First-principles data

Compound & Space group & System & Functional & Remark & Result & measured \\
\hline
In$_2$HgCu$_2$S$_5$ & Cm, #8 & - & r2SCAN & - & shear modulus 24 GPa; Young's modulus 64 GPa & - \\
ZrBi$_2$O$_5$ & Pnma, #62 & magnesium interstitial & r2SCAN, against HSE06's band edges & - & defect's donor level, below the conduction-band bottom 0.07 eV; defect's deepest level, from the nearer band edge 0.07 eV & - \\
InAu$_5$Si(113) surface & P4/mmm, #123 & - & r2SCAN & - & work function 4.80 eV & - \\
AuBe$_8$Cd$_{15}$O$_{24}$ & P1, #1 & - & r2SCAN & - & shear modulus 41 GPa; Young's modulus 111 GPa & - \\
GeTe$_3$ & Pmm2, #25 & - & r2SCAN+rVV10 & - & energy of formation 0.06 eV/atom & - \\
Ga11O15N & P1 & - & HSE06 & - & net moment 0.00 μB/atom & - \\
sodium bismuth sulfide (NaBiS$_2$) & I4$_1$/amd, #141 & - & r2SCAN & - & energy of formation -0.85 eV/atom & - \\
TiHf$_2$Si$_2$(100) surface & P4/mbm, #127 & - & PBEsol & - & surface energy 2.39 J/m2 & - \\
V$_3$HfO$_9$ & P2$_1$/c, #14 & - & r2SCANh & - & volume 14.7 Å³/atom & - \\
Ni$_5$B$_3$(102) surface & I4/mcm, #140 & - & the study of adsorption in HSE06+D4 (starting from r2SCAN's structures) & - & adsorption energy of Cl by HSE06+D4 -1.58 eV & - \\
Bi2MoO6 & C2/m & - & HSE06 & - & calculated least direct gap 2.79 eV; calculated band gap with spin-orbit coupling 2.48 eV & Bi2MoO6 (orthorhombic gamma (Aurivillius), Pca21): band gap 2.64 eV (powder, UV-visible diffuse reflectance) \\
Ga$_2$InAg$_3$S$_6$(103) surface & I$\bar{4}$, #82 & - & DD-RSH-CAM, as a correction to r2SCAN+rVV10 & - & ionisation energy by DD-RSH-CAM 6.72 eV; electron affinity by DD-RSH-CAM 4.15 eV & - \\
fluorite-type CoSi2 & Fm-3m & interstitial N & r2SCAN & - & binding energy of one added N atom -1.45 eV; volume that one added N atom takes up 10.5 Å³; change of the cell's net moment with one N atom added 0.00 μB & - \\
marcasite-type RuP2 & Pnnm & - & HSE06 with spin-orbit coupling where it matters, averaged at 300 K, over all directions & - & mean hole mass in HSE06 0.32 mₑ & - \\
zinc orthostannate (Zn$_2$SnO$_4$) & P4$_1$22, #91 & - & r2SCAN for the defects, against the other code's G0W0 band edges & - & p-type doping limit above G0W0's valence-band top 2.10 eV; n-type doping limit below G0W0's conduction-band bottom -0.71 eV & - \\
Bi$_3$O$_2$S$_3$ & I4/mmm, #139 & chlorine atom occupying a sulfur lattice site & a hydrogen-like model (on r2SCAN+rVV10's band mass) & a hydrogen-like estimate & defect's donor level, below the conduction-band bottom 0.00 eV; defect's deepest level, from the nearer band edge 0.00 eV & - \\
AlCu$_2$BO$_4$ & I$\bar{4}$, #82 & - & HSE06 & - & calculated least direct gap 2.33 eV & - \\
V5C2 & C2/c & - & r2SCAN & - & calculated band gap 0.00 eV & - \\
ZnCa$_2$N$_2$ & I4/mmm, #139 & - & HSE06 & - & calculated band gap 1.62 eV & band gap 1.6 eV (crystalline ZnCa2N2, powder) \\
Ge$_5$Se$_6$ & C2/m, #12 & - & r2SCAN+rVV10 & - & elongation of the equilibrium shape 1.01; flatness of the equilibrium shape 1.05; share of the equilibrium shape on its main form of face 15 %; mean surface energy of the equilibrium shape 0.319 J/m²; formation energy of a 5 nm particle -0.114 eV per atom; sphericity of the equilibrium shape 0.95 & - \\
Hf$_3$GeN$_2$ & P6$_3$/mmc, #194 & - & r2SCAN & - & shear modulus 112 GPa; Young's modulus 284 GPa & - \\
Rb$_2$ZrO$_8$P$_2$ & Pnma, #62 & - & r2SCAN & - & density 3.16 g/cm³; energy above competing phases 123 meV/atom; cohesive energy 5.51 eV/atom & - \\
SnBiO$_2$Br & I4mm, #107 & - & r2SCAN+rVV10 & - & energy of formation -1.34 eV/atom & - \\
In$_2$Pd$_3$Sr(20$\bar{2}$1) surface & P6/mmm, #191 & - & r2SCAN+rVV10 & - & surface energy 1.23 J/m2 & - \\
CuBS$_2$ & I$\bar{4}$2d, #122 & - & HSE06 & - & calculated least direct gap 2.76 eV & band gap 3.61 eV (powder, UV-Vis diffuse reflectance) \\
Mg(ClO$_4$)$_2$·2H$_2$O & C2/m, #12 & sulfur atom occupying a chlorine lattice site & r2SCAN+rVV10, against HSE06's band edges & - & defect's deepest level, from the nearer band edge 1.82 eV; defect's acceptor level, above the valence-band top 1.82 eV; defect's classical barrier to capture 2.01 eV; peak energy of the acceptor's emission 4.01 eV & - \\
BiSc15In32O72 & P3 & - & r2SCAN & - & density 6.32 g/cm³; energy above competing phases 46 meV/atom; cohesive energy 5.29 eV/atom & - \\
Zn$_3$Mg$_8$GeTe$_{12}$ & P1, #1 & - & r2SCAN & - & electronic permittivity by r2SCAN 6.10 & - \\
MnBa$_2$O$_4$ & I4/mmm, #139 & - & r2SCAN+U & - & net moment 0.00 μB/atom & - \\
Ga$_3$Cu$_2$Ca & P6/mmm, #191 & - & r2SCAN & - & shear modulus 57 GPa; Young's modulus 140 GPa & - \\
L12 Pt$_3$Sc(111) surface & - & - & PBEsol & - & work function 4.93 eV & - \\
VZn$_2$BiO$_6$ & Pnma, #62 & - & r2SCAN & - & net moment 0.00 μB/atom & - \\